{"formula": "Ba2AgLiTe2F2", "sg": "P-4m2", "case": "+4.5% shear strain between [001] and [100]", "xc": "PBEsol", "energy at which optical absorption first reaches 10 per micrometre [eV]": 2.808, "reflectivity R(λ = 589 nm) [%]": 24.20, "optical constant n at 589 nm": 2.936, "extinction coefficient k at 589 nm": 0.043, "optical constant n at 193 nm": 1.248, "extinction coefficient k at 193 nm": 1.341}
{"formula": "C1 Ge5 Si4", "sg": "Imm2, orthorhombic", "case": "+1% biaxial strain in the (001) plane, other dimensions held", "xc": "r2SCAN", "density of electronic states g(E) within roughly 0.2 eV on either side of the Fermi level [states/eV per atom]": 0.056, "E_strained − E_unstrained [meV per atom]": 2.488, "average of the two in-plane principal stresses (tension taken as positive) [GPa]": 2.143}
{"formula": "monoclinic NbTe2", "case": "-0.5% biaxial strain in the (100) plane", "xc": "PET-OMat-S (machine-learned potential)", "volume per atom [Å³ per atom]": 27.1, "lab value": "unstrained NbTe2 (C2/m): volume = 26.20 Å³/atom (diffraction)"}
{"formula": "Cu2 Fe1 Pt1", "sg": "I-4m2, tetragonal", "xc": "PBEsol", "bulk modulus [GPa]": 199}